First-principles data

With PBEsol, we obtain for V_Ge^0 in rhombohedral ordered Sn0.5Ge0.5S0.5Se0.5 (R3m) (cell size N_atoms = 28) a calculated widest gap near the Fermi level of 0.369 eV.
Calculations on the (110) surface of VCoSi (F-43m) (9.6 Å film) with PBE (remark: doubtful: the gap is so narrow that the bands may be crossed or inverted) yield a calculated smallest direct gap of 0.128 eV.
Calculations on a sheet of CdI2 (R-3m) (3 layers) with PBE+D3(BJ) yield an electron affinity of 3.95 eV.
Calculations on tetragonal Ag3Cu5 (I4/mmm) with WC yield a bulk modulus of 146 GPa.
With PBEsol, we obtain for Ag_Hg in cubic MnHgO3 (Pm-3m) (with 12.5% silver) a net spin moment of the cell of 23.04 μB and a largest spin moment on one atom of 2.614 μB.
Calculations on MgCd4ZnSeS5 (Pm) with MACE-MPA-0 (machine-learned potential) yield a volume of 25.3 Å³/atom.
Calculations on orthorhombic Al4TaTi(010) (Amm2) (5.9 Å thick film) with optB88-vdW yield a density of states within about 0.2 eV of the Fermi level of 0.632 states/eV per atom.
Calculations on As_Te (next to 3 Ga) in trigonal ordered In0.75Ga0.25Te0.5Se0.5 (P3m1) (1/8 substitution) with PBE+D3(BJ) yield a substitution energy of 0.68 eV.
Calculations on vanadium substituting for Ti (site 2 of 2) in rhombohedral Ti2FeMnO6 (R3) (1/8 substitution) with PBEsol (remark: not the ground state; doubtful) yield a net spin moment of the cell of 35 μB and a largest spin moment on one atom of 3.790 μB.
Calculations on a nanosheet of rhombohedral Hf3Se5Te (R3) (2-layer-thick film) with LDA (remark: doubtful) yield an electron affinity of 5.21 eV.
Calculations on Va_V^0 in monoclinic AlVLi2O4 (P2/m) (cell size N_atoms = 32) with PBE yield a mean outward shift of the defect site's first shell of neighbours of 0.139 Å and a largest shift of a host atom of 0.187 Å.
With PET-MAD-S 1.6 (machine-learned potential), we obtain for rhombohedral WSO6 (R-3) a shear modulus (Hill average) of 138.4 GPa, a Young's modulus (Hill average) of 305.1 GPa, a highest zone-centre vibration of the computed cell of 979.3 cm⁻¹, a Poisson's ratio (Hill average) of 0.102, a longitudinal speed of sound in a polycrystal of 6.917 km/s and a transverse speed of sound in a polycrystal of 4.606 km/s.
Calculations on a sheet of rucklidgeite (PbBi2Te4) (R-3m) (1 layer) with rev-vdW-DF2 yield an electron affinity of 4.57 eV.
With PET-MAD-S 1.6 (machine-learned potential), we obtain for TiMoSi (Ima2) a bulk modulus of 168 GPa.
With r2SCAN, we obtain for a (110) film of Li2GaPTe (about 10 Å thick (on the ordered crystal's own axes), with Ag for the outermost Li) (remark: doubtful) a density of states within about 0.2 eV of the Fermi level of 0.317 states/eV per atom.
With PBEsol, we obtain for rhombohedral WIn6O12 (R-3) a volume of 12.4 Å³/atom. Experiment gives it a volume of 12.19 Å³/atom (diffraction).
Calculations on fluorite-type CoSi2(111) (9.3 Å thick film) with rVV10 yield a work function of 5.27 eV. When CoSi2 (Fm-3m) is measured, the work function is 4.62 eV (polycrystal).
With r2SCAN, we obtain for Zr_i^0 in orthorhombic ordered Hf0.25Zr0.75O2 (Pmm2) (cell size N_atoms = 24) a largest shift of a host atom of 0.205 Å.
With PBE, we obtain for a neutral Si-on-Co antisite in Co3NiSi8 (Pm-3m) (24-atom cell) a density of states within about 0.4 eV of the Fermi level of 0.244 states/eV per atom.
Calculations on trigonal ordered In0.5Ga0.25Al0.25P(11-20) (P3m1) (4.0 Å thick film) with HSE06@PBE yield an electron affinity of 3.44 eV.
Calculations on V_S^0 (site 6 of 7) in trigonal ordered MgS0.875Se0.125 (P3m1) (48-site supercell, all Δμ = 0 relative to the elemental phases) with PBE (remark: doubtful: it includes the strain energy of another functional's geometry) yield a defect formation energy of 3.92 eV.
With PBE, we obtain for Mg_i^0 in monoclinic Cd2MgS2Se (Cm) (24-atom supercell, -2.4% in-plane biaxial strain, (11-20)-oriented in the ordered crystal's frame, pure-element reservoirs) (remark: doubtful: it includes the strain energy of another functional's geometry) a defect formation energy of 1.54 eV.
Calculations on F substituting for N (next to 3 Hf and 3 Zr) in HfZrTiN3 (P3m1) (1 in 12) with PBEsol yield a substitution energy of 1.15 eV.
With HSE06, we obtain for tetragonal ordered Hf0.5Ti0.5O2(100) (I-4m2) (5.8 Å thick film) an electron affinity of 3.46 eV.